Calculated properties

Formula, Symmetry, Case, measured, Functional, Remark, Result
W2HfVS8, No. 25, superlattice with 1/1 periodicity, -, rev-vdW-DF2, -, cell volume per atom 18.7 Å^3/atom
NbCo2Ga, No. 225, -, volume = 13.17 Å³/atom (diffraction), WC, -, cell volume per atom 12.8 Å^3/atom
La2Y2GePTe2, No. 65, superlattice with 1/1 periodicity, -, r2SCAN, -, ρ 5.727 g/cm3; mean nearest-neighbor separation 3.042 Å; a 8.798 Å; length of lattice vector b 12.22 Å; cell parameter along the c axis 4.394 Å; average distance d_avg from La to the 6 nearest atoms 3.091 Å
Mg4Ag6InHg, No. 10, superlattice with 1/1 periodicity, -, r2SCAN, -, cell volume per atom 18.4 Å^3/atom
B2AsP, No. 115, superlattice with 4/4 periodicity, -, MGGAC, -, optical absorption threshold at 10 per micron 4.154 eV; 589 nm reflectivity 24.52 %; refractive index at 589 nm 2.962; absorption index k at 589 nm 0.001; refractive index at 193 nm 5.097; absorption index k at 193 nm 2.784
1T-VTe2, P-3m1, -, -, LDA, doubtful: it includes the strain energy of another functional's geometry, E_f -0.27 eV atom⁻¹
Cs2Pb2AsP, No. 160, superlattice with 2/2 periodicity, -, PBEsol, -, hole effective mass mh* harmonically averaged over directions 0.418 m₀
SrMg2SnGe, I4mm, 1 + 1 superlattice, -, PET-OMat-S (machine-learned potential), -, cell volume per atom 26.2 Å^3/atom
Pt2Si, No. 139, -, -, PBEsol, -, K0 231 GPa
Ti2Ru3Sb2, No. 160, -, -, MACE-MPA-0 (machine-learned potential), -, K0 217 GPa
YTaN2, No. 194, -, -, PBEsol, -, computed energy gap 0.00 eV
SnPbBiSbO4Cl2, No. 38, superlattice with 1/1 periodicity, -, LAK, -, hole effective mass mh* harmonically averaged over directions 2.843 m₀